Computed values

- MgScTa (space group I4mm): GGA-PBEsol volume per atom 20 A^3/atom
- monoclinic ordered GaSc0.5Al1.5N2P (space group #8), biaxially strained by +2% in the (001) plane: N12 volume per atom 14 A^3/atom
- alpha-MoB: GGA-PBEsol volume per atom 10 A^3/atom [measured: volume = 10.23 Å³/atom (diffraction)]
- monoclinic ordered Sn0.25Ge0.75O2 (space group #12): r²SCAN volume per atom 10 A^3/atom
- cubic Ba2 Cd1 O6 Re1 (space group #225): MACE-MPA-0 (machine-learned potential) volume per atom 15 A^3/atom
- V2GaO6 (space group C2/m): r²SCAN volume per atom 11 A^3/atom
- tetragonal N5 Ta4 (space group #87), biaxially strained by -3% in the (100) plane: PET-OMAD-S (machine-learned potential) volume per atom 11 A^3/atom
- orthorhombic Cr1 Rh5 V2 (space group #38), Amm2 ordering, 50% unlike pairs: PET-OMat-S (machine-learned potential) volume per atom 14 A^3/atom